First-principles data

tetragonal La2NiGa10 (I4/mmm) | PET-OMAD-S (machine-learned potential) | volume 19 Å³ per atom
La2CuN3 (Immm), +2.4% biaxial strain in the (100) plane | PBEsol | volume 15 Å³ per atom
tetragonal Zr4RhFe (I422) | r²SCAN | density of states within about 0.2 eV of the Fermi level 0.875 states/eV per atom
cubic Bi12TiO20 (I23) | r²SCAN | volume 16 Å³ per atom; vs observed: volume 16.09 Å³/atom (293 K, diffraction)